First-principles data

Cl₈K₃Pb₂ (P1̄, triclinic) by r²SCAN+rVV10 shifted to the HSE06 gap => static index of refraction (electronic only) 1.80, electronic dielectric constant 3.22, RI at 589 nm 1.80, long-wavelength Δn 0.150, Δn at 589 nm 0.095, absorption threshold for vertical transitions at α = 1 μm⁻¹ 0.95 eV
C₆H₉KO₈ (P2₁, monoclinic) by r²SCAN+rVV10 shifted to the HSE06 gap => static index of refraction (electronic only) 1.59, electronic dielectric constant 2.53, RI at 589 nm 1.60, long-wavelength Δn 0.104, Δn at 589 nm 0.110, ν_d 69
Ag₃S₄U (P2/c, monoclinic) by r²SCAN shifted to the HSE06 gap => static index of refraction (electronic only) 3.38, electronic dielectric constant 11.4, RI at 589 nm 3.12, long-wavelength Δn 0.334, Δn at 589 nm 0.251, absorption threshold for vertical transitions at α = 1 μm⁻¹ 0.97 eV
AcAl₃CaO₇ (P2₁, monoclinic) by r²SCAN shifted to the HSE06 gap => static index of refraction (electronic only) 1.72, electronic dielectric constant 2.96, RI at 589 nm 1.74, long-wavelength Δn 0.004, Δn at 589 nm 0.005, ν_d 57
C₂CaK₂O₆ (R3̄m, rhombohedral) by r²SCAN shifted to the HSE06 gap => static index of refraction (electronic only) 1.58, electronic dielectric constant 2.49, RI at 589 nm 1.59, long-wavelength Δn 0.141, Δn at 589 nm 0.148, ν_d 67 [experiment: refractive index = 1.453 (at 589 nm, along c)]
Ba₃CeO₉U₂ (P3m1, trigonal) by r²SCAN+U shifted to the HSE06 gap => static index of refraction (electronic only) 2.03, electronic dielectric constant 4.14, RI at 589 nm 2.13, long-wavelength Δn 0.005, Δn at 589 nm 0.062, absorption threshold for vertical transitions at α = 1 μm⁻¹ 2.25 eV
C8H24O12Si8 (R-3) by r²SCAN+rVV10 shifted to the HSE06 gap => static index of refraction (electronic only) 1.51, electronic dielectric constant 2.28, RI at 589 nm 1.52, long-wavelength Δn 0.001, Δn at 589 nm 0.001, ν_d 75
O₁₂PbPu₃Rb₂ (R3̄m, rhombohedral) by r²SCAN shifted to the HSE06 gap => static index of refraction (electronic only) 2.15, electronic dielectric constant 4.62, RI at 589 nm 2.28, long-wavelength Δn 0.078, Δn at 589 nm 0.202, ν_d 7.5
WMo2O6 (P42/mnm) by r²SCAN+U shifted to the HSE06 gap => static index of refraction (electronic only) 2.67, electronic dielectric constant 7.14, RI at 589 nm 3.45, long-wavelength Δn 0.045, Δn at 589 nm 0.166, absorption threshold for vertical transitions at α = 1 μm⁻¹ 1.75 eV
NaSmSiO4 (Pnma) by r²SCAN shifted to the HSE06 gap => static index of refraction (electronic only) 1.68, electronic dielectric constant 2.82, RI at 589 nm 1.70, long-wavelength Δn 0.038, Δn at 589 nm 0.041, ν_d 57
C₄H₁₀HgS₂ (C2/c, monoclinic) by r²SCAN+rVV10 shifted to the HSE06 gap => static index of refraction (electronic only) 1.92, electronic dielectric constant 3.70, RI at 589 nm 1.98, long-wavelength Δn 0.236, Δn at 589 nm 0.266, ν_d 23
BrHSeSr (C2/m, monoclinic) by r²SCAN+rVV10 shifted to the HSE06 gap => static index of refraction (electronic only) 1.82, electronic dielectric constant 3.30, RI at 589 nm 1.86, long-wavelength Δn 0.019, Δn at 589 nm 0.021, ν_d 25
CH₃O₃PSn (P2₁/c, monoclinic) by r²SCAN+rVV10 shifted to the HSE06 gap => static index of refraction (electronic only) 1.76, electronic dielectric constant 3.10, RI at 589 nm 1.79, long-wavelength Δn 0.020, Δn at 589 nm 0.024, ν_d 32
AgBr₄K (C2/c, monoclinic) by r²SCAN+rVV10 shifted to the HSE06 gap => static index of refraction (electronic only) 2.73, electronic dielectric constant 7.43, RI at 589 nm 2.38, long-wavelength Δn 0.399, Δn at 589 nm 1.762, absorption threshold for vertical transitions at α = 1 μm⁻¹ 1.41 eV
Cs₃PuS₈Tb₃ (R3̄m, rhombohedral) by r²SCAN+rVV10 shifted to the HSE06 gap => static index of refraction (electronic only) 2.15, electronic dielectric constant 4.63, RI at 589 nm 2.36, long-wavelength Δn 0.163, Δn at 589 nm 0.348, absorption threshold for vertical transitions at α = 1 μm⁻¹ 2.14 eV
I₃K₂Tl (Immm, orthorhombic) by r²SCAN shifted to the HSE06 gap + SOC => static index of refraction (electronic only) 1.96, electronic dielectric constant 3.84, RI at 589 nm 2.06, long-wavelength Δn 0.050, Δn at 589 nm 0.088, ν_d 12
Ga₂MgSe₃Te (P1, triclinic) by r²SCAN+rVV10 shifted to the HSE06 gap => static index of refraction (electronic only) 2.55, electronic dielectric constant 6.49, RI at 589 nm 2.76, long-wavelength Δn 0.034, Δn at 589 nm 0.060, absorption threshold for vertical transitions at α = 1 μm⁻¹ 2.75 eV
Cl₃NpO (P4₂/mnm, tetragonal) by r²SCAN+rVV10 shifted to the HSE06 gap => static index of refraction (electronic only) 2.00, electronic dielectric constant 4.00, RI at 589 nm 2.09, long-wavelength Δn 0.002, Δn at 589 nm 0.008, absorption threshold for vertical transitions at α = 1 μm⁻¹ 2.70 eV
Cl₄GaNp (R3̄m, rhombohedral) by r²SCAN+rVV10 shifted to the HSE06 gap => static index of refraction (electronic only) 1.92, electronic dielectric constant 3.71, RI at 589 nm 1.97, long-wavelength Δn 0.026, Δn at 589 nm 0.027, ν_d 28
CaLaPS (R3m, rhombohedral) by r²SCAN+rVV10 shifted to the HSE06 gap => static index of refraction (electronic only) 2.74, electronic dielectric constant 7.52, RI at 589 nm 3.41, long-wavelength Δn 0.096, Δn at 589 nm 0.110, absorption threshold for vertical transitions at α = 1 μm⁻¹ 1.83 eV
HgRb₂Te (Fm3̄m, cubic) by r²SCAN+rVV10 shifted to the HSE06 gap => static index of refraction (electronic only) 2.41, electronic dielectric constant 5.82, RI at 589 nm 2.83, absorption threshold for vertical transitions at α = 1 μm⁻¹ 2.74 eV, calculated energy difference ΔE (absorption onset minus band gap) 0.11 eV, absorption threshold for vertical transitions at α = 10 μm⁻¹ 2.81 eV
Th2O(AsO3)(AsO4) (Cm) by r²SCAN shifted to the HSE06 gap => static index of refraction (electronic only) 1.91, electronic dielectric constant 3.66, RI at 589 nm 1.95, long-wavelength Δn 0.081, Δn at 589 nm 0.086, ν_d 38
BaC₂CdO₆ (R3̄, rhombohedral) by r²SCAN shifted to the HSE06 gap => static index of refraction (electronic only) 1.67, electronic dielectric constant 2.78, RI at 589 nm 1.69, long-wavelength Δn 0.155, Δn at 589 nm 0.164, ν_d 57
F₂H₂Sn (P2₁, monoclinic) by r²SCAN+rVV10 shifted to the HSE06 gap => static index of refraction (electronic only) 1.70, electronic dielectric constant 2.88, RI at 589 nm 1.74, long-wavelength Δn 0.066, Δn at 589 nm 0.074, ν_d 24
As₂Ba₃P₄Sr₃ (P6̄2m, hexagonal) by r²SCAN+rVV10 shifted to the HSE06 gap => static index of refraction (electronic only) 2.67, electronic dielectric constant 7.12, RI at 589 nm 3.23, long-wavelength Δn 0.438, Δn at 589 nm 0.785, absorption threshold for vertical transitions at α = 1 μm⁻¹ 1.77 eV
F₇KNi₂Tl₂ (I4/mmm, tetragonal) by r²SCAN+U shifted to the HSE06 gap => static index of refraction (electronic only) 1.76, electronic dielectric constant 3.09, RI at 589 nm 1.79, long-wavelength Δn 0.016, Δn at 589 nm 0.019, ν_d 31
As₄CdGa₂Sn (I4̄2m, tetragonal) by r²SCAN+rVV10 shifted to the HSE06 gap => static index of refraction (electronic only) 3.51, electronic dielectric constant 12.3, RI at 589 nm 4.25, long-wavelength Δn 0.005, Δn at 589 nm 0.047, absorption threshold for vertical transitions at α = 1 μm⁻¹ 0.74 eV
TlLaCu2F8 (I422) by r²SCAN shifted to the HSE06 gap => static index of refraction (electronic only) 1.61, electronic dielectric constant 2.59, RI at 589 nm 1.63, long-wavelength Δn 0.020, Δn at 589 nm 0.023, ν_d 44
Cl₆In₂NaNp (C2/m, monoclinic) by r²SCAN+rVV10 shifted to the HSE06 gap => static index of refraction (electronic only) 1.88, electronic dielectric constant 3.54, RI at 589 nm 1.93, long-wavelength Δn 0.013, Δn at 589 nm 0.018, ν_d 22
InRbS₂ (C2/c, monoclinic) by r²SCAN+rVV10 shifted to the HSE06 gap => static index of refraction (electronic only) 2.06, electronic dielectric constant 4.24, RI at 589 nm 2.15, long-wavelength Δn 0.003, Δn at 589 nm 0.012, ν_d 16
Ag₂F₆Sn (P4₂/mnm, tetragonal) by r²SCAN shifted to the HSE06 gap => static index of refraction (electronic only) 1.54, electronic dielectric constant 2.37, RI at 589 nm 1.56, long-wavelength Δn 0.008, Δn at 589 nm 0.006, ν_d 39
F₆RuSr (P1̄, triclinic) by r²SCAN shifted to the HSE06 gap => static index of refraction (electronic only) 1.67, electronic dielectric constant 2.79, RI at 589 nm 1.70, long-wavelength Δn 0.074, Δn at 589 nm 0.078, absorption threshold for vertical transitions at α = 1 μm⁻¹ 2.62 eV